First-principles data

According to r²SCAN, Ba2ScSbO6 [Fm-3m] (+2.25% biaxial strain in the (001) plane) has a mean atomic volume of 14.3 Å^3/atom. According to SevenNet-0 (machine-learned potential), rhombohedral Ba₂LaRuO₆ [No. 148] (-0.75% (0001) biaxial strain) (remark: not the ground state) has an E(ε) − E(0) of 0.863 meV per atom and an average in-plane stress (tensile positive) of -1.121 GPa. According to r²SCAN, Mn$_{3}$FeNi$_{2}$ [P4/mmm] (-3% (110) biaxial strain) has a mean atomic volume of 11.7 Å^3/atom. According to AM05, In$_{3}$GaSbAs$_{3}$ [Amm2] (+3.6% (100) biaxial strain) has an E(ε) − E(0) of 22.81 meV per atom and an average in-plane stress (tensile positive) of 3.446 GPa. At the LDA level, LaScGa$_{2}$ [P4/mmm] (+1% strain along the [001] axis, no transverse cell relaxation) shows a density of electronic states g(E) within roughly 0.2 eV on either side of the Fermi level of 0.597 states/eV per atom, an average Fermi velocity of 3.658 10⁵ m/s, an E(ε) − E(0) of 0.786 meV per atom and a uniaxial stress σ (positive in tension) of 1.254 GPa. At the r²SCAN level, BiSbNb2O8 [Cm] shows a mean atomic volume of 13.9 Å^3/atom. At the WC level, Rb2CuAuC4 [Pmmm] shows a mean atomic volume of 25.2 Å^3/atom. According to r2SCAN+rVV10, InB$_{5}$P$_{3}$Sb$_{3}$ [P3m1] (remark: doubtful: it includes the strain energy of another functional's geometry) has an enthalpy of formation of 0.07 eV per atom. At the HSE06 level, NbRu$_{3}$ [I4/mmm] (remark: doubtful: it includes the strain energy of another functional's geometry) shows an enthalpy of formation of -0.12 eV per atom. At the r²SCAN level, In3P2As [Imm2] shows an enthalpy of formation of -0.38 eV per atom. According to WC, Mg$_{2}$Si [Fm$\bar{3}$m] (remark: doubtful: the gap is so narrow that the bands may be crossed or inverted) has a calculated smallest direct gap of 1.858 eV. As measured, it has a smallest direct gap of 2.17 eV. At the PET-OMat-S (machine-learned potential) level, In$_{4}$Al$_{3}$Sb$_{3}$As$_{4}$ [R3m] shows a shear modulus (VRH average) of 24.52 GPa, a Hill Young's modulus E$_{H}$ of 62.69 GPa, an elastic stiffness coefficient c$_{11}$ of 81.50 GPa, an elastic stiffness coefficient c$_{12}$ of 30.01 GPa, an elastic stiffness coefficient c$_{13}$ of 26.68 GPa and an elastic stiffness coefficient c$_{33}$ of 94.79 GPa. At the GLLB-SC level, Mg$_{2}$HgZn$_{5}$Se$_{8}$ [P3m1] (uniaxial [11$\bar{2}$0] strain of +1.5%) shows a calculated smallest direct gap of 1.369 eV. According to SCAN, Pd$_{3}$Al [P6$_{3}$/mmc] (cell parameters taken from Ag$_{3}$Al) has a density of electronic states g(E) within roughly 0.2 eV on either side of the Fermi level of 0.855 states/eV per atom. At the PBEsol level, MgScIrPb [F$\bar{4}$3m] shows an elastic stiffness coefficient c$_{11}$ of 104.0 GPa, an elastic stiffness coefficient c$_{12}$ of 114.6 GPa and an elastic stiffness coefficient c$_{44}$ of 53.84 GPa. At the PBE0-1/3+SOC level, Mg$_{2}$SeTe [I$\bar{4}$2d] (+2.4% (001) biaxial strain) shows a calculated band gap E$_{g}$ of 4.08 eV. At the SG4 level, NbSnS$_{2}$Se$_{2}$ [P$\bar{3}$m1] (+1.2% (0001) biaxial strain) shows a density of electronic states g(E) within roughly 0.2 eV on either side of the Fermi level of 0.391 states/eV per atom. At the LDA level, fcc La [Fm-3m] shows a mean atomic volume of 31.8 Å^3/atom. As measured, La (Fm-3m) has a volume of 37.13 Å³/atom (diffraction). At the PET-OMAD-S (machine-learned potential) level, In$_{4}$AlSb$_{3}$P$_{2}$ [Cm] (+0.5% (001) biaxial strain) shows a mean atomic volume of 29.5 Å^3/atom. At the r²SCAN level, Cd3Hg2ZnS6 [P3m1] shows a reciprocal of the direction-averaged inverse hole effective mass of 0.306 m_e. According to HSE12, Ta$_{4}$GeSi [I422] has a density of electronic states g(E) within roughly 0.2 eV on either side of the Fermi level of 0.368 states/eV per atom. At the r²SCAN level, MgCu2HfTe4 [I-42m] (-1% biaxial strain in the (001) plane) shows a mean atomic volume of 29.7 Å^3/atom. According to PBEsol, Ca2V2O7 [C2/m] has a bulk modulus B of 77 GPa. At the r2SCAN+rVV10 level, PbGa2S2Se2 [Cccm] shows a mean atomic volume of 24.6 Å^3/atom. At the rev-vdW-DF2 level, BaHfBi$_{2}$ [R$\bar{3}$m] shows a density of electronic states g(E) within roughly 0.2 eV on either side of the Fermi level of 0.232 states/eV per atom, an average Fermi velocity of 5.952 10⁵ m/s, a shear modulus (VRH average) of 24.23 GPa, a Hill Young's modulus E$_{H}$ of 61.72 GPa, an elastic stiffness coefficient c$_{11}$ of 74.38 GPa and an elastic stiffness coefficient c$_{12}$ of 22.57 GPa. At the r2SCAN+SOC level, SnSi$_{4}$C [Imm2] (external pressure of 4 GPa) shows a density of electronic states g(E) within roughly 0.2 eV on either side of the Fermi level of 0.146 states/eV per atom. At the MACE-MPA-0 (machine-learned potential) level, BaCe$_{2}$Se$_{3}$ [P$\bar{3}$m1] shows an elastic stiffness coefficient c$_{44}$ of 48.19 GPa, a VRH Poisson's ratio of 0.254, a speed of sound (longitudinal, polycrystalline) of 3.922 km s⁻¹, a transverse elastic wave velocity in the polycrystal of 2.252 km s⁻¹ and a θ$_{D}$ from elastic constants of 240.9 K. According to HSE06+D3, Li$_{2}$HfCl$_{6}$ [R$\bar{3}$] (uniaxial [11$\bar{2}$0] strain of -2%) has a mean atomic volume of 22.7 Å^3/atom. At the MACE-MPA-0 (machine-learned potential) level, Gd$_{3}$ScO [Pm$\bar{3}$m] (+2.4% biaxial strain in (001), no Poisson relaxation) (remark: not the ground state) shows a softest optical mode frequency at q = 0 (negative if unstable) of 81.68 1/cm. According to PBEsol, GaPOS$_{3}$ [P1] (uniaxial [001] strain of -1.2%) has an E(ε) − E(0) of 0.272 meV per atom and a uniaxial stress σ (positive in tension) of -0.353 GPa. According to r2SCAN+D3(BJ)-ATM, TlNbO$_{4}$ [Pnc2] (cell parameters taken from InNbO$_{4}$) has a total (electronic + ionic) dielectric constant of 29.2. At the PBEsol+D3 level, NaLi$_{3}$Te$_{2}$ [P$\bar{4}$m2] (remark: without LO-TO splitting) shows a highest-frequency Γ mode without LO–TO splitting of 371 1/cm.